Computed values

When YAgSn (P-62m) is calculated with PET-OMAD-S (machine-learned potential), the volume is 22.7 Å³ per atom.
We ran PBEsol on NiSb (F-43m) and found that its volume is 22.2 Å³ per atom. In experiments on NiSb (P63/mmc), the volume is 17.22 Å³/atom (diffraction).